Computed values

When TeO2 (#62) is calculated with r²SCAN+D4, the atomic volume is 14.4 Å^3/atom. When TeO2 (P41212) is measured, the volume is 14.66 Å³/atom (diffraction).
When MgSeO4 (#63) is calculated with r2SCAN, the atomic volume is 12.1 Å^3/atom.